DFT results

## Nb$_{2}$Ti$_{2}$CN$_{3}$ [#6], lattice fixed to that of Nb$_{2}$W$_{2}$CN$_{3}$
optB88-vdW results
net magnetic moment μ: 0.08 μ_B/atom

## CoPt$_{8}$ intermetallic [#139]
LDA results
net magnetic moment μ: 0.42 μ_B/atom

## Ti3RuCd2 [P4/mmm]
GGA-PBEsol results
net magnetic moment μ: 0.09 μ_B/atom

## EuZn intermetallic [#123]
HISS results
net magnetic moment μ: 0.00 μ_B/atom

## MoRuIrO$_{6}$ (molybdenum ruthenium iridium oxide) [#156]
r²SCAN+SOC results
net magnetic moment μ: 0.21 μ_B/atom

## Zr6Cr3Ir2Pd [Cmmm]
r²SCAN+rVV10 results
net magnetic moment μ: 0.27 μ_B/atom

## vanadium(IV) sulfide [#166], biaxially strained by +1.6% in the (0001) plane, cell otherwise fixed
r²SCAN+D3(BJ) results
net magnetic moment μ: 0.31 μ_B/atom

## FeO [Cmcm]
OFR2 results
net magnetic moment μ: 0.00 μ_B/atom

## Ni7Al [I4/mmm]
MS-B86bl results
net magnetic moment μ: 0.44 μ_B/atom

## Sn$_{2}$VS$_{3}$Se$_{3}$ [#156], under 1 GPa
rVV10 results
net magnetic moment μ: 0.12 μ_B/atom

## C15 YbCo$_{2}$, (001) biaxial strain, ε = +1%
PBEsol+SOC results
remark: 4f moments left out
net magnetic moment μ: 0.82 μ_B/atom

## MnIn intermetallic [#191]
LDA results
net magnetic moment μ: 0.00 μ_B/atom

## MnSiO3 [R-3], +1.6% biaxial strain in the (0001) plane
PBEsol+SOC results
net magnetic moment μ: 0.00 μ_B/atom

## TiNbMn$_{2}$ intermetallic [#123]
rev-vdW-DF2 results
net magnetic moment μ: 0.09 μ_B/atom

## manganese aluminum [#221], (110) biaxial strain, ε = -0.8%
GGA-PBEsol results
net magnetic moment μ: 0.92 μ_B/atom

## Ba$_{2}$Co$_{3}$IrCu$_{2}$ intermetallic [#6]
r²SCAN results
net magnetic moment μ: 0.56 μ_B/atom

## YTiInAl [P4mm], on the lattice of YScInAl
HSE results
net magnetic moment μ: 0.30 μ_B/atom

## Ni$_{5}$Al intermetallic [#65], [001] axis strained uniaxially by -1.5%
GGA-PBEsol results
net magnetic moment μ: 0.21 μ_B/atom

## Cu$_{2}$SiO$_{4}$ [#122], biaxially strained by +1.6% in the (001) plane, cell otherwise fixed
MS-B86bl results
net magnetic moment μ: 0.29 μ_B/atom

## MgLu2IrO6 [R-3]
r²SCAN+rVV10 results
net magnetic moment μ: 0.10 μ_B/atom

## Sr2VWO6 [Fm-3m]
vdW-DF-cx results
remark: not the ground state
net magnetic moment μ: 0.08 μ_B/atom

## MgMnC$_{2}$O$_{6}$ [#148], (10-10) biaxial strain, ε = -1.5%
r²SCAN results
net magnetic moment μ: 0.50 μ_B/atom

## ScCu$_{2}$O$_{4}$ (scandium copper oxide) [#88]
HSE results
net magnetic moment μ: 0.14 μ_B/atom

## CoNi$_{2}$In$_{3}$ intermetallic [#123]
LAK results
net magnetic moment μ: 0.27 μ_B/atom

## Sr2CoO3 [Immm]
LDA results
net magnetic moment μ: 0.25 μ_B/atom

## L10 FePt [P4/mmm], +3% uniaxial strain along [100], other dimensions held
GGA-PBEsol results
net magnetic moment μ: 1.65 μ_B/atom
observed: unstrained FePt (P4/mmm): net moment 1.7 μB/atom

## MnGa$_{12}$ intermetallic [#204]
AM05 results
net magnetic moment μ: 0.03 μ_B/atom

## DyIrSi$_{3}$ (dysprosium iridium silicide) [#107]
PBEsol+SOC results
net magnetic moment μ: 0.90 μ_B/atom

## HfCrSi$_{2}$C$_{4}$ [#156], lattice fixed to that of HfMoSi$_{2}$C$_{4}$
TPSS results
net magnetic moment μ: 0.25 μ_B/atom

## GdLaON [#10]
GGA-PBEsol results
net magnetic moment μ: 1.73 μ_B/atom

## B2 TiCo [#221], strained +2.25% in shear between [001] and [110]
HSE results
net magnetic moment μ: 0.46 μ_B/atom

## ZrFeIrIn intermetallic [#216], lattice fixed to that of TiFeIrIn
LDA results
net magnetic moment μ: 0.00 μ_B/atom